First-principles data

HSE06+D3(BJ) predicts that CuSiO3 (Pmma, orthorhombic) (+3% uniaxial strain along [010]) (remark: not the ground state) has a maximum local spin moment of 0.780 μB, a strain energy of 11.40 meV atom⁻¹ and a uniaxial stress σ (positive in tension) of 10.83 GPa. r2SCAN meta-GGA predicts that SrTiF5 (C2/c, monoclinic) has a maximum local spin moment of 0.758 μB. HSE06 hybrid DFT predicts that RbErTe2 (R-3m) has a maximum local spin moment of 3.013 μB. HSE06 hybrid DFT predicts that AgCuF6 (R-3, rhombohedral) (+2.4% biaxial strain in the (11-20) plane) has a maximum local spin moment of 1.241 μB and an avg. in-plane stress (+ = tension) of 2.333 GPa. r2SCAN+rVV10 gives VMo3S2Se6 (P3m1) a maximum local spin moment of 1.082 μB. optB88-vdW predicts that Mg2VO3 (Immm, orthorhombic) has a maximum local spin moment of 2.361 μB. Measurements on Ba2LaRuO6 (P-1) find an ordered moment of 1.96 μB (powder, for Ru, neutron diffraction). vdW-DF-C09 gives Ba2LaRuO6 (P-1, triclinic) (remark: not the ground state) a maximum local spin moment of 1.863 μB. DFT-LDA predicts that Ag2CrInO4 (C2/m, monoclinic) (remark: not the ground state) has a maximum local spin moment of 2.707 μB. r2SCAN meta-GGA predicts that TaV2MoO6 (R3, rhombohedral) (at 7.5 GPa) (remark: doubtful) has a maximum local spin moment of 2.025 μB. In the lab, CuC2N2S2 (P-1) shows an ordered moment of 0.3 μB (for Cu, at 1.4 K, by neutron diffraction, on a powder). HSE06+D3(BJ) gives CuC2N2S2 (P-1, triclinic) (remark: not the ground state) a maximum local spin moment of 0.638 μB. DFT-LDA predicts that SrMoF6 (P312, trigonal) has a maximum local spin moment of 1.583 μB. r2SCAN meta-GGA predicts that CrTiSi3C5 (P3m1, trigonal) has a maximum local spin moment of 1.935 μB. r2SCAN meta-GGA gives Sr2MnZnO2S2 (Cm, monoclinic) a maximum local spin moment of 3.906 μB. DFT (PBEsol) gives NiZrF6 (R-3) a maximum local spin moment of 1.712 μB. DFT-LDA predicts that BiFeB2O6 (R-3, rhombohedral) (on the lattice of YFeB2O6) has a maximum local spin moment of 4.164 μB. HSE12 gives OsAlCl6 (R-3m, rhombohedral) (on the lattice of OsTlCl6) a maximum local spin moment of 2.244 μB.